Simulation summary

[PBE+D4] InBSb2 (space group P-4m2), +2% biaxial strain in the (100) plane: V/N = 26.4 Å^3/atom
[revPBE] zincblende GaN (space group F-43m), +1.5% uniaxial strain along [111]: V/N = 12.5 Å^3/atom [lab value: unstrained GaN (P63mc): volume = 11.52 Å³/atom (diffraction)]
[PET-OMat-S (machine-learned potential)] Ti₄H₅ (space group P-42m): V/N = 9.1 Å^3/atom
[rev-vdW-DF2] 1T-HfS₂ (space group P-3m1): V/N = 21.9 Å^3/atom
[GFN1-xTB (tight binding)] WTiSSe₃ (space group P3m1): V/N = 18.2 Å^3/atom
[PBEsol] SrNbO₃ (space group P4/mbm): V/N = 12.9 Å^3/atom [lab value: SrNbO3 (Pnma): volume = 13.07 Å³/atom (diffraction)]
[PBEsol] RbAgCuBr4 (space group P42/mmc): V/N = 34.3 Å^3/atom
[revPBE+D3(BJ)] ordered Sn₀.₃₁₂₅Ge₀.₆₈₇₅ (space group P3m1), at 2 GPa: V/N = 25.5 Å^3/atom